Simulation summary

Within TM, LaPd2Al (space group R-3m) is found to have a volume of 20.4 Å^3/atom.
Within hybrid DFT (HSE06), Cu2Ga2STe3 (space group C2) (+1% biaxial strain in the (001) plane) is found to have a volume of 25.5 Å^3/atom.
Within GAM, Cs<sub>4</sub>RbAgO<sub>2</sub>Te (space group P4/mmm) is found to have a volume of 41.6 Å^3/atom.
AgSb<sub>3</sub> (space group R-3m) was studied in r2SCAN+D3(BJ)-ATM, where its volume equals 25.9 Å^3/atom.
Y<sub>2</sub>CN<sub>2</sub>O<sub>2</sub> (space group P-3m1) ((0001)-plane biaxial strain: -1.5%) was studied in DFT (PBEsol), where its volume equals 13.4 Å^3/atom.
Au<sub>5</sub>Ag (space group P-62m) was studied in EAM (force field), where its volume equals 16.9 Å^3/atom.
Within DFT (PBEsol), Ba<sub>2</sub>Sr<sub>2</sub>InGa<sub>3</sub>Al<sub>4</sub> (space group I4mm) is found to have a volume of 26.5 Å^3/atom.
WNbSi<sub>4</sub> (space group P4/nmm) was studied in HSE03, where its volume equals 13.9 Å^3/atom.
Yb<sub>2</sub>ScInO (space group P4/mmm) was studied in hybrid DFT (HSE06), where its volume equals 21.1 Å^3/atom.
In experiments on unstrained SiC (51-layer polytype, R3m), the volume is 10.34 Å³/atom (diffraction). Within hybrid DFT (HSE06), SiC (space group P3m1) ((11-20)-plane biaxial strain: -1.5%) is found to have a volume of 10.0 Å^3/atom.
Within SevenNet-0 (machine-learned potential), Pd<sub>9</sub>CdIn<sub>2</sub> (space group P-3m1) is found to have a volume of 16.5 Å^3/atom.
Within DFT (PBEsol), MgZnO<sub>2</sub> (space group Cm) is found to have a volume of 11.8 Å^3/atom.
Within PET-MAD-S 1.6 (machine-learned potential), YPt<sub>2</sub>Al (space group R-3m) is found to have a volume of 19.1 Å^3/atom.
ScAl2 (space group P6/mmm) was studied in AM05, where its volume equals 18.0 Å^3/atom.
Within hybrid DFT (HSE06), VAgGa<sub>2</sub> (space group P4/mmm) is found to have a volume of 15.2 Å^3/atom.
Within hybrid DFT (HSE06), InB<sub>3</sub>P<sub>3</sub>Sb (space group R3m) is found to have a volume of 16.3 Å^3/atom.